How well do first-principles methods describe EuPtGe (P213)?

### Band gap
| source | value | notes |
|---|---|---|
| hybrid DFT (HSE06) | 0.00 eV | calculated |
| DFT (r2SCAN) | 0.00 eV | calculated |
| HISS | 0.00 eV | calculated |
| DFT (PBEsol) | 0.00 eV | calculated |
| measured | 0 eV | metallic, no gap |

### Volume
| source | value | notes |
|---|---|---|
| DFT (r2SCAN) | 23.24 Å³/atom | calculated |
| MACE-MPA-0 (machine-learned potential) | 23.89 Å³/atom | calculated |
| DFT (PBEsol) | 22.53 Å³/atom | calculated |
| measured | 23.43 Å³/atom | diffraction |

### Lattice constant a
| source | value | notes |
|---|---|---|
| DFT (PBEsol) | 6.465 Å | calculated |
| measured | 6.546 Å | diffraction |
| measured | 6.551 Å | diffraction |